Computed values

Q: What does rSCAN give for chalcopyrite zinc tin diarsenide?
A: The calculated smallest direct gap is 0.336 eV.
When it is measured, the band gap is 0.59 eV (single crystal).

Task: estimate the DFT-r2SCAN result for the (11-20) BiBe<sub>2</sub>I surface (P3m1) (6.2 Å thick layer) (remark: doubtful: the cells may differ in a second way, such as a distortion that only some of them made, so their differences needn't come from the stated change).
Answer: calculated smallest direct gap 0.306 eV

Q: What does PBE0@PBE give for a sheet of Janus SnSSe (P3m1) (3 layers)?
A: The calculated smallest direct gap is 2.391 eV.

Task: estimate the PBE+D4 result for BiSb5Te9 (Cm).
Answer: calculated smallest direct gap 0.178 eV

Q: What does DFT-PBEsol give for a (110)-cut slab of aluminium arsenide (approx. thickness 14 Å, Sb instead of the outermost As)?
A: The calculated smallest direct gap is 0.866 eV.

Q: What does HSE06@PBE give for In<sub>4</sub>Te<sub>2</sub>SeS (Pm)?
A: The calculated smallest direct gap is 0.453 eV.

Q: What does r2SCAN+rVV10 give for a 2D sheet of Sn<sub>2</sub>HfS<sub>6</sub> (R-3) (1L)?
A: The calculated smallest direct gap is 1.524 eV.

Task: estimate the DFT-PBE result for the (11-20) Al<sub>3</sub>Ga<sub>2</sub>P<sub>2</sub>As<sub>3</sub> surface (R3m) (5.9 Å thick layer).
Answer: calculated smallest direct gap 0.372 eV

Q: What does HSE06@PBE give for the (11-20) Mg<sub>2</sub>SSe surface (R-3m) (3.8 Å thick layer)?
A: The calculated smallest direct gap is 2.829 eV.

Q: What does HSE06@PBE give for the (100) ferroelectric orthorhombic hafnium(IV) oxide surface (13.2 Å thick layer)?
A: The calculated smallest direct gap is 5.949 eV.
In the lab, bulk HfO2 (phase not stated) shows a smallest direct gap of 5.9 eV.

Q: What does DFT-HSE06 give for AlIn<sub>2</sub>P<sub>2</sub>As (Imm2)?
A: The calculated smallest direct gap is 1.680 eV.

Q: What does DFT-PBE give for the (110) zinc-blende aluminum monophosphide surface (F-43m) (11.7 Å thick layer)?
A: The calculated smallest direct gap is 1.721 eV.
In experiments on bulk AlP (F-43m), the smallest direct gap is 3.6 eV (298 K).

Q: What does HSE06@PBE give for a 2D sheet of SnGeS<sub>2</sub> (Pmc2<sub>1</sub>) (3-layer stack)?
A: The calculated smallest direct gap is 1.432 eV.

Q: What does HSE06@PBE give for a 2D sheet of Al<sub>2</sub>SeS (P3m1) (4-layer stack)?
A: The calculated smallest direct gap is 3.216 eV.

Q: What does DFT-r2SCAN give for the (100) surface of KAg2AsO4 (I-42m) (11.8 Å film)?
A: The calculated smallest direct gap is 1.000 eV.

Q: What does DFT-PBE give for the (11-20) GaScN<sub>2</sub> surface (P3m1) (6.7 Å thick layer)?
A: The calculated smallest direct gap is 2.157 eV.